[HSE06@PBE] thallium gallium telluride (TlGaTe₂) (space group I4/mcm, no. 140), (101) surface plane, d_slab = 5.3 Å: computed smallest direct gap = 1.181 eV
[LDA] L10 NiPt (space group P4/mmm, no. 123): magnetic moment = 0.5 μB/atom [expt.: Ni0.5Pt0.5 (alloy, Fm-3m): saturation moment per atom = 0.22 μB (average moment per atom)]
[vdW-DF2] LaNiBN (space group P4/nmm), (001) surface, 22.1 Å film: work function = 2.0 eV
[PBEsol] Al₂Cu (space group P3̄m1, no. 164), (101̄0) surface plane, d_slab = 12.5 Å: density of states within about 0.2 eV of the Fermi level = 0.357 states/eV per atom
[PET-OMat-S+D3(BJ) (machine-learned potential)] ordered ZrSnS₃.₅Se₀.₅ (space group P3m1, no. 156): bulk modulus = 38 GPa
[WC] HfWO₄ (space group Pmmm, no. 47), (010) surface plane, d_slab = 3.4 Å: density of states within about 0.2 eV of the Fermi level = 0.513 states/eV per atom
[PBE] Cd₄Hg₂SSe₅ (space group P3m1, no. 156), neutral antisite Se on the Hg sublattice (SeHg) (next to 1 S and 3 Se), periodic cell with 36 atoms: mean outward shift of the defect site's first shell of neighbours = -0.004 Å, largest shift of a host atom = 0.440 Å
[PBE] NbPt₂ (space group Immm, no. 71), (010) surface plane, d_slab = 9.9 Å: mean distance to the nearest neighbour = 2.766 Å, distance between the film's outermost nuclei = 7.966 Å, shortest distance between two atoms = 2.725 Å